Simulation summary

According to SevenNet-0 (machine-learned potential), a neutral H interstitial in Ti2Se3 (space group R-3) (30-atom cell, Ti-rich) has a defect formation energy of 0.6 eV.
At the r²SCAN+rVV10 level, a sheet of PdV2S2Se4 (space group C2/m) (2 layers) shows an average DOS within approximately ±0.2 eV of the Fermi level of 0.238 states/eV per atom.
At the HSE12 level, the (101) surface of Sc3Rh2Pt (space group P4/mmm) (9.1 Å film) shows a work function of 3.2 eV.
At the GAM level, HfCoSi2 (space group Cmcm) shows an average DOS within approximately ±0.2 eV of the Fermi level of 0.393 states/eV per atom.
At the vdW-DF-C09 level, a neutral vacant As site in Ga4NP2As (space group P3m1) (calculated in a cell of 32 atoms) shows an average DOS within approximately ±0.4 eV of the Fermi level of 0.107 states/eV per atom.
At the HSE06 level, the (100) GaAl2P2Sb surface (space group I-4m2) (thickness t = 4.0 Å) shows a CBM depth below vacuum of 3.3 eV.
At the rev-vdW-DF2 level, a Pb dopant on an In site in Pt7In (space group Fm-3m) (1-in-4 replacement) shows an average DOS within approximately ±0.4 eV of the Fermi level of 1.039 states/eV per atom.
According to BLYP, the (11-20) KRhF6 surface (space group R-3m) (thickness t = 7.5 Å) has a work function of 7.5 eV.
According to PBEsol, RbBr2Cl (space group Cm) (remark: without LO-TO splitting) has a top zone-centre optical mode of 224 cm^-1.
According to r²SCAN, MgTe (space group Pmmn) has a calculated direct gap Eg,dir of 3.021 eV. In experiments on MgTe (F-43m), the band gap is 3.6 eV.
According to vdW-DF-C09, the (10-10) Sr5Mg surface (space group R32) (thickness t = 6.0 Å) has a work function of 1.1 eV.
At the HSE06 level, the (110) Pb7S5Se2 surface (space group P-1) (thickness t = 8.2 Å) shows a CBM depth below vacuum of 3.4 eV.
At the MS0 level, NbCr2 (space group P63/mmc) shows a calculated band gap of 0.0 eV.
According to SCAN+rVV10, F substituting for O in NiC4N2H8O4 (space group C2/m) (1 in 8) has a total spin magnetic moment of the cell of 5 Bohr magnetons and a largest atomic spin magnetic moment of 1.675 Bohr magnetons.
According to DD-RSH-CAM, a neutral O interstitial in Cs2InCrBr6 (space group Fm-3m) (30-atom cell) (remark: not the ground state) has a calculated max. energy gap near EF of 2.760 eV, a calculated E_gap (HOMO-LUMO) of 2.760 eV, a total spin magnetic moment of the cell of 11 Bohr magnetons and a largest atomic spin magnetic moment of 3.714 Bohr magnetons.
According to HSE06, Ta3Zn2N (space group P4132) has a calculated E_gap (HOMO-LUMO) of 0.000 eV.